First-principles data

We ran r2SCAN meta-GGA on scheelite-type PbWO4 (space group I41/a) and found that its high-frequency dielectric constant ε_∞ is 4.57, its lowest zone-centre optical mode frequency is 59 1/cm and its max. Gamma-point phonon frequency (incl. LO/TO splitting) is 918 1/cm. Experiment gives it an electronic permittivity of 4.3 (single crystal, in the basal plane, 293 K, infrared reflectivity oscillator fit). When the (101) surface plane of PdRhP (space group Pnma, No. 62) is calculated with r2SCAN meta-GGA, the surface energy σ is 1.49 J m⁻². When the (010) surface plane of ZrSc7Ca4O16 (space group Pmc2_1, No. 26) is calculated with r2SCAN meta-GGA, the WF is 3.12 eV. We ran r2SCAN meta-GGA on ReW2C3 (space group P-62m, No. 189) and found that its cell volume per atom is 10.2 Å^3/atom. We ran r2SCAN meta-GGA on Hf8Ti16O47Te (space group Cm) and found that its magnetic moment is 0.00 μB per atom. When AlPrCaO4 (space group I4mm, No. 107) is calculated with HSE06 hybrid DFT (remark: 4f levels left out), the calculated direct band gap is 5.06 eV and the calculated SOC-corrected band gap is 4.50 eV. When ReV2B2 (space group Pmmn, No. 59) is calculated with r2SCAN meta-GGA, the magnetic moment is 0.00 μB per atom. When the (100) surface plane of PdNiF8 (space group C2, No. 5) (nonmagnetic calculation) is calculated with r²SCAN+rVV10, the surface energy σ is 0.65 J m⁻². We ran HSE06 hybrid DFT on FeMgLaBaO5 (space group P4mm, No. 99) and found that its cell volume per atom is 13.6 Å^3/atom. When the (0001) surface plane of Ta6Ba7O21 (space group R-3m, No. 166) is calculated with r2SCAN meta-GGA, the H2 adsorption energy ΔE_ads in the molecular state from r2SCAN is -0.11 eV. When the (110) surface of Sc3ZrRh4SbTe3 (space group P-43m) is calculated with r2SCAN meta-GGA (remark: may be polar), the surface energy σ is 1.24 J m⁻². We ran r2SCAN meta-GGA on FeAs3 (space group P-1, No. 2) and found that its highest magnetic moment on any atom is 1.19 Bohr magnetons, its saturation magnetic polarisation J_s is 0.00 T, its spin polarization ratio at the Fermi energy (absolute value) is 0.00 % and its energy gain of the FM state over the most stable alternative spin configuration is -27.2 meV per magnetic atom. When the (001) surface of LuScTi4Ni8Pd10 (space group P4/mmm) (no spin) is calculated with r2SCAN meta-GGA, the surface energy σ is 2.02 J m⁻². We ran r2SCAN meta-GGA on Mo18Mg18N35 (space group P3m1, No. 156) (nonmagnetic calculation) and found that its cell volume per atom is 9.8 Å^3/atom. We ran r2SCAN meta-GGA on RbSrGaP2O8 (space group C222, No. 21) and found that its cell volume per atom is 18.2 Å^3/atom. We ran r2SCAN meta-GGA on MgRa2O2F2 (space group I4/mmm, No. 139) and found that its enthalpy of formation is -3.28 eV/atom. We ran r2SCAN meta-GGA on In5Se (space group C2/m, No. 12) and found that its ρ is 6.54 g/cm3, its cohesive energy per atom is 2.59 eV/atom and its total density of states (TDOS) at E_F is 0.35 per eV per atom. We ran r2SCAN meta-GGA on B3CN3 (space group Cc, No. 9) and found that its magnetic moment is 0.00 μB per atom. When LiMoN2 (space group P63/mmc) is calculated with r2SCAN meta-GGA (remark: the magnetic order is undecided), the highest magnetic moment on any atom is 0.12 Bohr magnetons, the saturation magnetic polarisation J_s is 0.09 T, the spin polarization ratio at the Fermi energy (absolute value) is 36 % and the energy gain of the FM state over the most stable alternative spin configuration is 0.0 meV per magnetic atom. When SrNdAlGeO6 (space group C2/c) is calculated with HSE06 hybrid DFT (remark: 4f levels left out), the calculated direct band gap is 5.42 eV and the calculated SOC-corrected band gap is 5.42 eV. When CrSi2P4 (space group R3m, No. 160) is calculated with r2SCAN meta-GGA, the cell volume per atom is 18.8 Å^3/atom. We ran r2SCAN meta-GGA on the (112) surface of Ca3MoO6 (space group P21/c) and found that its ionization energy is 5.68 eV. We ran an optimally tuned hybrid (PBE-based) on omeiite (OsAs2) (space group Pnnm) and found that its tuned percentage of short-range HF exchange is 7.0 % and its spread of the Wannier function used for tuning is 2.75 Å². When the (010) surface plane of SnPbKRbBr2Cl4 (space group P-1, No. 2) is calculated with r²SCAN+rVV10, the surface energy σ is 0.22 J m⁻². We ran the study of doping limits (r²SCAN, against HSE06's band edges) on Bi2Mg2Ba (space group R-3m, No. 166) and found that its Fermi-level limit for hole doping, measured upward from the top of the valence band is -0.06 eV and its E_CBM − E_pin for n-type doping is -0.01 eV. We ran r2SCAN meta-GGA on BeZnSi2N4 (space group Pna2_1, No. 33) and found that its enthalpy of formation is -1.15 eV/atom. We ran r²SCAN+rVV10 on HfAgCsSe2S (space group Pnma, No. 62) and found that its enthalpy of formation is -1.28 eV/atom. We ran r2SCAN meta-GGA on Ni2Si (space group P-3m1) and found that its cell volume per atom is 10.8 Å^3/atom. Measurements on Ni2Si (P63/mmc) find a volume of 10.51 Å³/atom (diffraction). When BiTlGe2O6 (space group P-1, No. 2) is calculated with r2SCAN meta-GGA, the ρ is 7.00 g/cm3, the energy relative to competing phases is 55 meV/atom and the cohesive energy per atom is 4.44 eV/atom. When ThCdAs2 (space group P3m1) is calculated with HSE06 hybrid DFT, the calculated band-gap energy is 1.54 eV. When Ca2LaMoO5N (space group P21) is calculated with r2SCAN meta-GGA, the calculated band-gap energy is 2.40 eV. We ran r2SCAN meta-GGA on TiO (space group F-43m, No. 216) and found that its cell volume per atom is 10.4 Å^3/atom. In the lab, TiO (Fm-3m) shows a volume of 9.89 Å³/atom (diffraction).